First-principles data

With GAM, we obtain for RbScTe₂ (space group No. 194) a calculated smallest direct gap of 1.317 eV.
Calculations on SrV₂O₆(110) surface (space group No. 12) (slab thickness = 6.7 Å) with PBEsol yield a calculated smallest direct gap of 2.659 eV.
With HISS, we obtain for AcSCl(110) surface (space group No. 216) (slab thickness = 12.3 Å) a calculated smallest direct gap of 4.603 eV.
With HSE12s, we obtain for RbKSc₂As₂O (space group No. 107) a calculated smallest direct gap of 0.929 eV and a hole mass (harmonic mean over directions) of 0.873 m_e.
With PBEsol+D3(BJ), we obtain for the (110) surface of B2NP (space group Pmc21) (12.5 Å film) a calculated smallest direct gap of 1.218 eV.
With HSEsol+SOC, we obtain for LaNbO₄(010) surface (space group No. 13) (slab thickness = 5.7 Å) a calculated smallest direct gap of 5.906 eV. As measured, bulk LaNbO4 (monoclinic fergusonite, C2/c) has a band gap of 4.35 eV (powder, UV-vis diffuse reflectance).
Calculations on the (010) surface of SrO3 (space group Aea2) (12.9 Å film) with HSE06 yield a calculated smallest direct gap of 4.432 eV.
Calculations on Ag₂GaBS₄(100) surface (space group No. 82) (slab thickness = 11.0 Å) with HISS yield a calculated smallest direct gap of 2.696 eV.
With PBEsol, we obtain for SrTeO₄(001) surface (space group No. 15) (slab thickness = 6.2 Å) a calculated smallest direct gap of 1.216 eV.
Calculations on Pb₅S₂I₆ (space group No. 12) with HSE06 yield a calculated smallest direct gap of 2.450 eV and a hole mass (harmonic mean over directions) of 0.727 m_e. Measurements on it find an optical gap of 2.0 eV (single crystal, 298 K, approximate value, reflectance).
Calculations on the (11-20) surface of HgZn2S2Se (space group P3m1) (7.9 Å film) with HSE06 yield a calculated smallest direct gap of 2.431 eV.
With MS0, we obtain for BaPdO₃ (space group No. 12) a calculated smallest direct gap of 2.561 eV.
Calculations on SrPdTe(112̄0) surface (space group No. 187) (slab thickness = 6.9 Å) with HSE06 yield a calculated smallest direct gap of 1.204 eV.
Calculations on a (010) film of MgSiPAs (about 8 Å thick ({110} on the underlying tetragonal axes)) with HSE12 yield a calculated smallest direct gap of 1.827 eV.
Calculations on ordered In₀.₅Al₀.₅As₀.₅Sb₀.₅(110) surface (space group No. 31) (slab thickness = 3.7 Å) with N12-SX yield a calculated smallest direct gap of 2.443 eV.
Calculations on Cs₃AgF₄(100) surface (space group No. 71) (slab thickness = 6.0 Å) with WC yield a calculated smallest direct gap of 1.538 eV.
With LDA, we obtain for YSeO₃F(001) surface (space group No. 14) (slab thickness = 3.5 Å) a calculated smallest direct gap of 4.834 eV.
Calculations on ordered SrSe₀.₈Te₀.₂(001) surface (space group No. 87) (slab thickness = 12.6 Å) with HSE06 yield a calculated smallest direct gap of 3.023 eV.
Calculations on a thin (110)-oriented layer of PbSbO₂I (~11 Å thick, indexed on the ordered crystal's axes, outermost I replaced by Cl) with HSE06 yield a calculated smallest direct gap of 3.389 eV.
With HSE06, we obtain for the (100) surface of TlHF2 (space group I4/mcm) (14.6 Å film) a calculated smallest direct gap of 4.933 eV.
Calculations on ordered MgS₀.₅Te₀.₅(112̄0) surface (space group No. 160) (slab thickness = 12.8 Å) with HISS+SOC yield a calculated smallest direct gap of 3.194 eV.
Calculations on KTlCl4 (space group I41/a) with HSE06 yield a calculated smallest direct gap of 3.871 eV.
With r2SCAN, we obtain for Ga₂BAs₂Sb(100) surface (space group No. 44) (slab thickness = 3.9 Å) a calculated smallest direct gap of 1.854 eV.
With HSE06, we obtain for K₃NbO₂S₂ (space group No. 42) a calculated smallest direct gap of 4.507 eV.
Calculations on the (010) surface of ZnGaNO (space group Pmc21) (11.2 Å film) with HSE12s yield a calculated smallest direct gap of 2.914 eV.
Calculations on NbSe₂I₂ (space group No. 12) with HSE06+D3 yield a calculated smallest direct gap of 1.921 eV.
With HSE06, we obtain for SrSnS₂(010) surface (space group No. 31) (slab thickness = 11.8 Å) a calculated smallest direct gap of 1.000 eV.
With GW (G0W0@r²SCAN), we obtain for a free-standing 2D crystal of alpha-ZrNCl (number of layers: 1) a calculated smallest direct gap of 3.437 eV. Experimentally, bulk ZrNCl (R-3m) has a smallest direct gap of 3.4 eV (at an unstated temperature, by optical absorption).
Calculations on a thin (010)-oriented layer of ordered Mg₀.₂Cd₀.₂Zn₀.₆Te (~9 Å thick, indexed on the ordered crystal's axes, outermost Te replaced by O) with HSE06 yield a calculated smallest direct gap of 2.008 eV.
Calculations on In₂TeMoO₈(010) surface (space group No. 65) (slab thickness = 10.4 Å) with HISS yield a calculated smallest direct gap of 1.221 eV.
With r²SCAN+rVV10, we obtain for a sheet of Hf2Sn2PtSe10 (space group Cm) (2 layers) a calculated smallest direct gap of 1.291 eV.
Calculations on a sheet of InSbSe (space group Pm) (4 layers) with HISS yield a calculated smallest direct gap of 1.034 eV and a hole mass (harmonic mean over directions) of 1.454 m_e.